DFT results

## MoSe2, sheet
AM05 results
electron affinity: 3.8 eV

## Co2Ag in P-3m1
GGA-PBE results
volume: 13 Å³/atom

## C49 zirconium disilicide
r2SCAN+SOC results
density of states within about 0.2 eV of the Fermi level: 0.234 states/eV per atom

## ordered Zr0.5Ti0.5O2 in P-4m2, tetragonal, at a pressure of 3 GPa
rSCAN results
calculated band gap: 2.8 eV
lab value: Zr0.5Ti0.5O2 (alloy, Pbcn) at ambient pressure: band gap 3.65 eV (diffuse reflectance at room temperature)

## SnHfSe4 in Pmn21, orthorhombic, at a pressure of 20 GPa
LDA results
density of states within about 0.4 eV of the Fermi level: 0.223 states/eV per atom

## In2AgAu2 in P3m1, trigonal, at a pressure of 4 GPa
LDA results
remark: doubtful
density of states within about 0.2 eV of the Fermi level: 0.331 states/eV per atom

## NiTl4 in Im-3m, at 2 GPa
MACE-MPA-0 (machine-learned potential) results
shear modulus (Hill average): 10.86 GPa
Young's modulus (Hill average): 30.20 GPa
elastic constant C11: 92.28 GPa
elastic constant C12: 22.72 GPa
elastic constant C44: 3.62 GPa
Poisson's ratio (Hill average): 0.390

## scheelite-type hafnium silicate
SevenNet-0+D3(BJ) (machine-learned potential) results
volume: 10 Å³/atom
lab value: HfSiO4 (I41/amd): volume 10.73 Å³/atom (diffraction)